DFT results

Ta3Cu2 [I4/mmm], at 4 GPa by HSE => V/N 15 Å³ per atom
MnP-type zirconium monotelluride by OFR2 => V/N 24 Å³ per atom; vs measured: volume = 24.20 Å³/atom (293 K, diffraction)
Bi1 O4 W1 [Pnc2] by r²SCAN => calculated band gap Eg 0.0 eV
Ag1 Hf1 In1 Pd1 [F4̄3m] by vdW-DF-cx => mean density of states in a window of roughly ±0.2 eV centred on EF 0.380 states/eV per atom, average vF 5.549 10⁵ m/s
Ba2 Pd1 Se1 [R3̄m] by GGA-PBEsol (remark: doubtful) => static εr 19
Al2 Ga2 S3 Se2 Te1 [P1] by LDA (remark: doubtful: it includes the strain energy of another functional's geometry) => ΔHf -0.7 eV/atom
YPt2Ga3 [P6/mmm] by AM05 => V/N 17 Å³ per atom
Al4 Ge1 [I4/m] by r²SCAN => ΔHf 0.1 eV/atom
Cu1 Ni2 Si1 [I4/mmm] by GGA-PBEsol => C13 202.4 GPa, C33 258.2 GPa, C44 115.1 GPa, Poisson's ratio (Hill) 0.358, polycrystalline longitudinal sound velocity 6.182 km/s, aggregate shear-wave velocity VS 2.907 km/s
Li₂ZrCl₆ (lithium hexachlorozirconate) [R3̄] by rVV10 => V/N 22 Å³ per atom
Cu1 Ga1 Se1 Te1 [I2₁2₁2₁], +2.4% isotropic strain within the (100) plane by PET-OMat-S+D3(BJ) (machine-learned potential) => V/N 25 Å³ per atom
Ga2 Ni1 Zr6 [P6̄2m], pressurized to 6 GPa by PET-MAD-S 1.6 (machine-learned potential) => V/N 19 Å³ per atom
Se1 Sr2 Te1 [R3m] by TPSSh => calculated band gap Eg 2.5 eV
Nb1 S4 Tl3 [I4̄3m] by HSE => calculated band gap Eg 3.2 eV; vs measured: optical gap = 2.5 eV (optical transmittance edge)
Au1 La1 S2 [C2/m] by LDA => calculated band gap Eg 1.2 eV
Rh1 Sc3 Zn2 [P4/mmm] by vdW-DF3-opt1 => V/N 17 Å³ per atom
Rb2AsCl5 [I4mm] by GGA-PBEsol => lowest ω_opt(Γ) (< 0 if imaginary) 35.82 cm⁻¹, average electronic part of the relative permittivity 3.034, orientationally averaged refractive index in the long-wavelength limit 1.742, optical anisotropy Δn (ne − no) -0.163
BaTa2O6 [P-31m], +3% biaxial strain in the (11-20) plane by r²SCAN => calculated band gap Eg 4.8 eV; vs measured: unstrained BaTa2O6 (orthorhombic): band gap = 4.1 eV
Cl1 I1 Sb2 Se2 [C2/m] by r²SCAN+rVV10 => calculated band gap Eg 0.8 eV
Al5 As3 P1 Sb1 [R3m] by PET-OMat-S (machine-learned potential) => bulk modulus B0 64 GPa
Cd1 Pb2 S6 Sn3 [C2/m] by HSEsol => calculated band gap Eg 0.7 eV
Cd1 Pb4 S5 [I4] by LDA => hole effective mass mh* harmonically averaged over directions 0.297 m₀
Ag2 Cd1 Sc1 [P4mm] by SevenNet-0 (machine-learned potential) (remark: doubtful: it relaxed to a cell whose proportions differ from the given one's by over 8%) => lowest ω_opt(Γ) (< 0 if imaginary) 86.33 cm⁻¹
B4 Y1 Zr1 [P6/mmm] by GGA-PBEsol => C33 393.2 GPa, C44 213.2 GPa, Poisson's ratio (Hill) 0.133, polycrystalline longitudinal sound velocity 9.174 km/s, aggregate shear-wave velocity VS 5.969 km/s, elastic-constant Debye temperature TD 879.1 K
zinc-blende cadmium monosulfide, -1% uniaxial deformation along [001] by AM05 => calculated minimum direct band gap 1.051 eV; vs measured: unstrained CdS (sphalerite, F-43m): band gap = 2.42 eV (298 K)
Si1 Sn1 [Imm2], -4.5% uniaxial deformation along [001] by GGA-PBEsol => V/N 28 Å³ per atom
As1 S2 Te1 [P1] by PET-OMat-S+D3(BJ) (machine-learned potential) => V/N 26 Å³ per atom
K2AgTlI4 [P2/m] by GGA-PBEsol => lowest ω_opt(Γ) (< 0 if imaginary) -31.10 cm⁻¹, average electronic part of the relative permittivity 4.359, orientationally averaged refractive index in the long-wavelength limit 2.088
Ca1 Mg5 P4 [P3̄m1] by r²SCAN => bulk modulus B0 64 GPa
Mg1 N1 O1 Y1 [Pmc2₁], using the MgLaNO cell parameters by HSE => calculated band gap Eg 2.6 eV
C1 N5 Ti6 [R32] by GGA-PBEsol => bulk modulus B0 267 GPa
Cs4BeSb2 [R-3m] by r²SCAN => V/N 51 Å³ per atom